Formula  Symmetry  System  Theory  Mean atomic volume [A^3/atom]  experiment
Si₄TaTi₂W₄Zr  Amm2  -  GGA-PBEsol  15  -
C₁₄H₁₂Ag₂F₆N₄O₄  P1̄  -  rVV10  10  volume = 10.90 Å³/atom (293 K, diffraction)
LaCo2SiN  Cmcm  -  MACE-MPA-0 (machine-learned potential)  14  -
MoSe₃Sr  Pm3̄m  -  r²SCAN  25  -
hafnium titanate  Cmmm  -  HSE  11  -
3C-SiC  F-43m  -  GFN1-xTB (tight binding)  11  volume = 10.35 Å³/atom (diffraction)
rock-salt indium monotelluride  -  -2.4% uniaxial strain along [111]  r²SCAN  30  unstrained InTe (Fm-3m): volume = 29.22 Å³/atom (diffraction)
plutonium oxyfluoride  P4/nmm  -  PET-OMat-S (machine-learned potential)  15  -
CaScSb2  I4/mmm  +1.2% biaxial strain in the (001) plane  DFT-LDA  27  -
Cd6LaSc  P4/mmm  +0.8% biaxial strain in the (001) plane  PET-OMAD-S (machine-learned potential)  23  -
Ta2IrAl3  P63/mmc  at 16 GPa  PET-MAD-S 1.6 (machine-learned potential)  14  -
C₄SiTiW₂  P3m1  -  HSE  12  -
Hf2IrGe2  P4/mbm  -  r²SCAN  17  -
xenon  P6₃/mmc  at 6 GPa  HSE06+D3  40  -
FeHf₂N  R3m  -  r²SCAN  14  -
CdCu₃Mg₂Y₃  Amm2  -2.25% biaxial strain in the (001) plane  r2SCAN+D3(BJ)-ATM  20  -
HfZr2TiO8  C222  +1.5% biaxial strain in the (010) plane  GGA-PBEsol  14  -
C₂₀H₁₆Br₄InS₈Se₈  P1̄  at 1 GPa  r2SCAN+D3(BJ)  15  -
LiP₂Pd₂Sm  P3̄m1  +1.2% uniaxial strain along [1-100]  GGA-PBEsol  16  -
In2AsP  P4/mmm  -  GGA-PBEsol  21  -
CoGeSr₂  R3m  -  HSE  31  -
AgAlO2  Pna21  -  GGA-PBEsol  13  volume = 12.73 Å³/atom (diffraction)
calcium metavanadate  C2/m  -  r²SCAN  14  -
Mg₂O₆ScW  R3  R3 order with 12% unlike pairs  GGA-PBEsol  12  -